Formula  Symmetry  Functional  Static ε_r  measured
tetragonal strontium zinc silicate  P-421m  r2SCAN0  7.8  static permittivity 8.4 (polycrystal, microwave measurement)
triclinic LiNb2O5  P-1  PBEsol+U  29.1  -
3C-gallium phosphide  -  B3LYP  11.5  static permittivity 11.1 (cubic)
ZnMo2O7  P21  r²SCAN  7.1  -
tetragonal ZnInGaSe4  I-4  r2SCANh  9.5  -
rhombohedral GaAlSb2  R3m  r²SCAN  14.0  -
monoclinic Cu2Ga2Se3S  C2  r²SCAN  11.3  -
orthorhombic aluminum molybdate  Pbcn  HSE  6.7  -
BaAlBO4  Cm  HSE  9.6  -
lead-tin yellow type I (Pb2SnO4)  P42/mbc  r2SCAN+rVV10  13.0  -
orthorhombic K4GeSe4  Pnma  r2SCAN+rVV10  6.5  -
ν-dysprosium borate  -  r²SCAN  11.6  -
tetragonal Al2SeS2  I41md  r2SCAN+rVV10  6.7  -
SrCaGa4O8  P21  r²SCAN  9.4  -
rhombohedral BiScTe3  R3m  r2SCAN+rVV10  34.4  -
cubic Ba6ZrO8  Fm-3m  r²SCAN  23.8  -